DFT results

ordered K₀.₄Li₀.₆I (C2/m), sheared by +1.8% between the [001] and [010] axes
functional: r2SCAN+D3(BJ)
calculated direct band gap: 4.734 eV

AgPF4 (P4/mmm)
functional: TASK
calculated direct band gap: 2.237 eV

ordered Zn₀.₅Cd₀.₅Se₀.₇₅Te₀.₂₅ (Pm)
functional: evGW0@r2SCAN
calculated direct band gap: 1.406 eV

KRbLaYTe₄ (P2/m), -1.6% isotropic strain within the (001) plane
functional: LDA
calculated direct band gap: 1.243 eV

PbCdBr₂I₂ (C2/m)
functional: HISS
calculated direct band gap: 4.012 eV

BaBiPO₆ (P312)
functional: HSE06
calculated direct band gap: 3.035 eV

strontium metatantalate (P-31m)
functional: r2SCANh
calculated direct band gap: 5.763 eV
measured: SrTa2O6 (orthorhombic, Pnma): band gap = 4.4 eV

SbAlO₃ (Pm-3m)
functional: MS2
calculated direct band gap: 1.089 eV

CdGa2Se2Te2 (C2)
functional: LDA
calculated direct band gap: 1.003 eV

AgInCl4 (I-4), at 3 GPa
functional: HSE06
calculated direct band gap: 3.841 eV

Na₃TeO₃F₃ (R3), under an applied pressure of 6 GPa
functional: HSE06
calculated direct band gap: 5.007 eV

IBr (Cmcm), on the lattice of ICl
functional: rVV10
remark: doubtful: it relaxed to a cell whose proportions differ from the given one's by over 8%
calculated direct band gap: 1.253 eV

wurtzite aluminum antimonide
functional: HSE06
calculated direct band gap: 1.643 eV
measured: AlSb (F-43m): smallest direct gap = 2.22 eV

15R-zinc sulfide, +3% isotropic strain within the (0001) plane
functional: HSEsol
remark: doubtful: a label or description may not fit the structure that was computed
calculated direct band gap: 3.015 eV
measured: unstrained ZnS (sphalerite, F-43m): band gap = 3.6 eV (at Γ)

Hf₃SnO₈ (I-42m)
functional: HSE06
calculated direct band gap: 5.603 eV

BeAg2GeTe3Se (P1), +3% biaxial strain in the (001) plane, other dimensions held
functional: PBEsol+D3
calculated direct band gap: 0.290 eV